{"compound": "Nb3Pt4", "space_group": "I4/mmm", "method": "PBEsol", "V/N [Å³/atom]": 16.3}
{"compound": "O6Os2Sr", "space_group": "P-31m", "method": "r2SCANh", "V/N [Å³/atom]": 13.8}
{"compound": "AuRbS2Zn", "space_group": "Cmme", "method": "r2SCAN", "V/N [Å³/atom]": 25.2}
{"compound": "AsIn3S4Zn", "space_group": "P1", "method": "PBEsol", "V/N [Å³/atom]": 25.0}
{"compound": "InMg2NaS4", "space_group": "I-42m", "method": "HSE06", "V/N [Å³/atom]": 24.6}
{"compound": "β-cristobalite O2Si", "space_group": "I-42d", "system": "-0.8% biaxial strain in the (001) plane", "method": "BKS (force field)", "V/N [Å³/atom]": 16.7, "measured": "unstrained O2Si (P3121): volume 12.58 Å³/atom (diffraction)"}
{"compound": "BeHg2Se3", "space_group": "Cmc21", "method": "MACE-MPA-0+D3(BJ) (machine-learned potential)", "V/N [Å³/atom]": 24.4}
{"compound": "AgAu4Sn", "space_group": "F-43m", "method": "optB86b-vdW", "V/N [Å³/atom]": 19.7}
{"compound": "Y4AlGaN6", "space_group": "C2/m", "method": "PBEsol", "V/N [Å³/atom]": 12.7}
{"compound": "Ga2SbTe4", "space_group": "I4/m", "method": "PET-MAD-S 1.6 (machine-learned potential)", "V/N [Å³/atom]": 33.4}
{"compound": "BeCdSe2", "space_group": "P-4m2", "method": "MACE-MPA-0 (machine-learned potential)", "V/N [Å³/atom]": 23.1}
{"compound": "Ga2GeMgN4", "space_group": "I-42m", "method": "OFR2", "V/N [Å³/atom]": 11.5}
{"compound": "Mg2BC2", "space_group": "I4/mmm", "method": "HSE06", "V/N [Å³/atom]": 11.5}
{"compound": "AlB2-type B2Zr", "method": "WC", "V/N [Å³/atom]": 10.1, "measured": "volume 10.18 Å³/atom (diffraction)"}
{"compound": "Pt2B", "space_group": "P63/mmc", "system": "+1.5% biaxial strain in the (0001) plane", "method": "r2SCAN", "V/N [Å³/atom]": 13.0}
{"compound": "VZr2Se3S3", "space_group": "P1", "method": "HSE06+D3(BJ)", "V/N [Å³/atom]": 21.2}
{"compound": "Ba4GeO12Si3", "space_group": "P1", "method": "PBEsol", "V/N [Å³/atom]": 16.0}
{"compound": "CoB", "space_group": "P63/mmc", "method": "PET-OMat-S (machine-learned potential)", "V/N [Å³/atom]": 8.2, "measured": "CoB (Pnma): volume 7.86 Å³/atom (diffraction)"}
{"compound": "CdHfN2", "space_group": "R-3m", "method": "PET-OMat-S (machine-learned potential)", "V/N [Å³/atom]": 12.9}
{"compound": "Br3H2IK2", "space_group": "P3m1", "method": "PBEsol", "V/N [Å³/atom]": 37.9}
{"compound": "S2Se2TeZn5", "space_group": "Imm2", "method": "Stillinger-Weber (force field)", "V/N [Å³/atom]": 22.8}
{"compound": "BeCu2GeSe4", "space_group": "I-4", "method": "PBEsol", "V/N [Å³/atom]": 19.9}
{"compound": "CsBrF6", "space_group": "R-3m", "method": "HSE06", "V/N [Å³/atom]": 20.2, "measured": "CsBrF6 (R-3): volume 17.48 Å³/atom (diffraction)"}
{"compound": "InLa2NSr", "space_group": "P4/mmm", "method": "PET-OMat-S (machine-learned potential)", "V/N [Å³/atom]": 27.9}